Computed values

Formula	Symmetry	System	Theory	Remark	Result	observed
YTiSi	P4/nmm	-	r2SCAN+rVV10	-	bulk modulus B 95 GPa	-
HgBeTe2	Pna21	-	r2SCAN+rVV10	-	computed E_gap 1.4 eV	-
Cs4Pt	Cmcm	-	r2SCAN meta-GGA	the magnetic order is undecided	maximum local magnetic moment 0.02 Bohr magnetons; μ_0M_s 0.01 T; magnitude of the spin polarization at the Fermi level 7 %	-
In2Al3BiSb4	R3m	wavelength: 980, thickness: 1000, diameter: 20, bias: 1, gap: HSE06, bands: hse06	HSE06, with r2SCAN's spin-orbit correction	-	computed photodiode E_g 0.73 eV	-
Ge4TeSe3	R3m	-	HSE06 hybrid DFT	-	computed E_gap 0.4 eV	-
K2SnSi3As6	C2/c	-	r2SCAN meta-GGA	-	shear modulus μ 17 GPa; Young modulus 45 GPa	-
BaCa2Bi3	Pmmm	-	rev-vdW-DF2	-	ΔH_f -0.8 eV/atom	-
MgVO2	R-3m	temperature: 300	r2SCAN+U	without scattering by spins	lattice thermal conductivity along the most conductive direction at 300 K (BTE, r2SCAN+U) 40.40 W/(m K); average κ_L at 300 K without isotope scattering (r2SCAN+U, phonon BTE) 39.09 W/(m K); a-axis lattice thermal conductivity κ_lat at 300 K (r2SCAN+U, phonon BTE) 40.40 W/(m K); b-axis κ_L at 300 K from the phonon BTE with r2SCAN+U 40.40 W/(m K); κ_ph ∥ c (300 K, BTE, r2SCAN with Hubbard U) 30.73 W/(m K)	-
SrAg2O4	I41/a	-	r2SCANh	-	ΔH_f -1.0 eV/atom	-
Bi2O2(TeO3)	Cmce	-	HSE06 hybrid DFT	-	computed E_gap 3.0 eV	Bi2O2(TeO3) (Aem2): band gap 3.21 eV
LaRh2Be3	P6/mmm	-	DFT-LDA	-	calculated density 7.40 g cm⁻³; decomposition energy (negative if stable) 156 meV/atom; DOS(E_F) 0.46 per eV per atom	-
MgBe5N4(10-11)	R3m	-	r2SCAN meta-GGA	may be polar	surface energy γ 1.8 J m⁻²	-
Rb3KBa2Cu2	P3m1	spin-orbit: if heavy	isotropic Eliashberg theory in r2SCAN	-	r2SCAN-based isotropic Migdal–Eliashberg critical temperature corrected for spin-orbit interaction where applicable 0.0 K	-
La8BiSe7	Fm-3m	-	r2SCAN meta-GGA	-	volume 30 Å3/atom	-
CuAl3SiAs4Te	P1	temperature: 300	Boltzmann equation in the hybrid HSE06	-	average lattice thermal conductivity at 300 K (HSE06) 14.6 W/(m K); LTC in the most thermally resistive direction at 300 K from the phonon Boltzmann equation at the HSE06 level 14.20 W/(m K); ratio of maximum to minimum directional lattice thermal conductivity at 300 K from the Boltzmann transport equation with HSE06 1.06; phonon ⟨Γ/ω⟩ at 300 K (HSE06, BTE) 0.62 %; fractional contribution of the wave-like channel to κ_ph at T = 300 K (BTE, HSE06 force constants) 0.47 %	-
CaThV2O8	I-4	-	r2SCAN+U	-	bulk modulus B 128 GPa	-